Computed values

We ran HSE on a rhombohedral Y2Ni2Se(10-11) slab (R-3m) (thickness t = 13.4 Å) and found that its theoretical E_gap is 0.00 eV.
We ran GGA-PBEsol on tetragonal RbMoPO5Cl (P4/nmm) and found that its maximum atom-resolved spin moment is 0.378 Bohr magnetons. As measured, RbMoPO5Cl (P4/nmm) has an ordered moment of 0.53 μB (for Mo, 1.5 K, neutron powder diffraction).
When a sheet of Li2ReBr6 (P-31m) (2 layers) is calculated with rVV10 (remark: not the ground state), the IP is 6.29 eV.
When the point defect V_Al (q = 0) (8-fold site) in cubic Fe2AlSi (Pm-3m) (32-atom host supercell) is calculated with r²SCAN, the DOS near EF (about ±0.4 eV) is 0.416 states/eV per atom, the spin polarization around the Fermi energy is -44.21 %, the total magnetization of the cell is 7.841 Bohr magnetons and the maximum atom-resolved spin moment is 1.351 Bohr magnetons.
When monoclinic CaTe3O8 (C2/c) is calculated with sX-LDA, the theoretical maximum bandgap in the neighbourhood of the Fermi energy is 3.565 eV and the theoretical HOMO-LUMO energy gap ΔEHL is 3.565 eV.
When a tetragonal YbNi4As2(001) slab (P4_2/mnm) (thickness t = 3.7 Å) is calculated with HSE, the theoretical E_gap is 0.00 eV. Experimentally, bulk YbNi4As2 (P42/mnm) has a band gap of 0 eV (a metal, no gap).
We ran rev-vdW-DF2 on an atomically thin sheet of Zr3TiS4Se4 (remark: doubtful) and found that its conduction band minimum below the vacuum level is 5.55 eV.
We ran TM on a monoclinic PbSnSTe(110) slab (P2_1/m) (thickness t = 11.0 Å) and found that its IP is 4.44 eV.
When the point defect C_N in tetragonal KTaN2 (I-42d) (1 out of 16) is calculated with BEEF-vdW, the total magnetization of the cell is 1 Bohr magnetons and the maximum atom-resolved spin moment is 0.279 Bohr magnetons.
When trigonal HfTaS2Te2 (P3m1) is calculated with vdW-DF-cx, the DOS near EF (about ±0.4 eV) is 0.464 states/eV per atom.
We ran HISS on δ-Al3Ni2 (P-3m1) and found that its DOS near EF (about ±0.4 eV) is 0.201 states/eV per atom.
When the (001) surface of TiGa2 (I41/amd) (12.1 Å film) is calculated with HSEsol, the theoretical E_gap is 0.00 eV.
When the point defect Ni_Si (site 4 of 6) in tetragonal Ru5Co3Ge2Si6 (P4mm) (16.7% Ni-doped) is calculated with r²SCAN, the DOS near EF (about ±0.4 eV) is 0.344 states/eV per atom, the spin polarization around the Fermi energy is -14.03 % and the maximum atom-resolved spin moment is 1.458 Bohr magnetons.
When tau-MnAl (P4/mmm) is calculated with TASK, the DOS near EF (about ±0.4 eV) is 0.547 states/eV per atom, the spin polarization around the Fermi energy is -44.05 % and the maximum atom-resolved spin moment is 3.404 Bohr magnetons. When MnAl (τ, P4/mmm) is measured, the ordered moment is 1.94 μB (for Mn).
When the (0001) facet of hexagonal tin (Sn) (P6_3/mmc) (3.8 Å thick hydrogen-passivated film) is calculated with WC, the IP is 4.90 eV.
When orthorhombic Sr2Sc2Ag2Te3Se3 (Amm2) is calculated with GGA-PBEsol, the mh* (harmonic average over directions) is 0.285 m_e, the median photon energy hν for optical transitions is 3.439 eV and the ΔE_mix vs. Cmcm SrScAgTe3 and Cmcm SrScAgSe3 is 15.17 meV/atom.
When a neutral Si vacancy in CoAl6Si2 (P31m) (27-atom cell, from the pure elements) is calculated with PET-MAD-S 1.6 (machine-learned potential), the E_form is 1.00 eV.
When rhombohedral NaHoS2 (R-3m) is calculated with GGA-PBEsol (remark: not the ground state), the a-axis length is 3.927 Å, the c lattice constant is 19.64 Å, the D_calc is 4.784 g/cc, the mean nearest-neighbor separation is 2.753 Å and the minimum distance between any two atoms is 2.707 Å. Experiment gives it a = 3.949, c = 19.86 Å (powder, diffraction).
When the point defect Bi_Mg in orthorhombic magnesium germanium nitride (Pna2_1) (1 out of 8) is calculated with HSE, the theoretical maximum bandgap in the neighbourhood of the Fermi energy is 1.217 eV, the theoretical HOMO-LUMO energy gap ΔEHL is 1.177 eV, the total magnetization of the cell is 1 Bohr magnetons and the maximum atom-resolved spin moment is 0.190 Bohr magnetons. When MgGeN2 (Pna21) is measured, the band gap is 4.28 eV (film, optical transmittance).
We ran r²SCAN+D3(BJ) on a tetragonal ordered CdS0.4Se0.6(100) slab (I-4m2) (thickness t = 4.2 Å) and found that its IP is 5.95 eV.
We ran r²SCAN+D3(BJ) on orthorhombic TaPt (Pmma) and found that its volume per atom is 16.0 A^3/atom.
When rhombohedral TiSn3S6Se2 (R-3m) is calculated with GGA-PBEsol, the median photon energy hν for optical transitions is 2.943 eV.
We ran GGA-PBEsol on the point defect Zr_U in orthorhombic UAu2Al (Pnma) (1 out of 8) (remark: not the ground state) and found that its a-axis length is 8.488 Å, its lattice parameter b is 6.755 Å, its c lattice constant is 5.400 Å, its average distance from the dopant site to its 13 nearest neighbors is 3.121 Å and its volume change per atom is -0.939 %.
We ran WC on tetragonal Sr2Si2S5O (I4/mmm) (remark: doubtful: it includes the strain energy of another functional's geometry) and found that its ΔE_mix vs. Pm-3m SrSiO3 and Pm-3m SrSiS3 is 50.34 meV/atom.